Calculated properties

Formula	Symmetry	Functional	Result	experiment
MnVO(PO4)	C2/c	r²SCAN+U	ΔH_f -2.46 eV per atom	-
Na3CuC4	No. 119	DFT-r2SCAN	mass per unit volume 2.21 g/cm³; energy relative to the most stable decomposition products 240 meV per atom; E_coh 4.46 eV per atom	-
perovskite CaFeO3	No. 62	PBE+U	net magnetization 0.80 μ_B/atom	-
CsNdTe2	No. 166	DFT-PBE	atomic volume 42.4 A^3/atom	volume = 40.78 Å³/atom (diffraction)
Li2ThF6	No. 87	DFT-HSE06	computed band-gap energy 9.43 eV	-
β-BaZrF6	-	DFT-HSE06	computed band-gap energy 8.64 eV	-
LiTlZn2Te4	No. 121	DFT-HSE06	computed band-gap energy 1.47 eV	-
Cu2FeS4	No. 111	DFT-PBE	net magnetization 0.00 μ_B/atom	-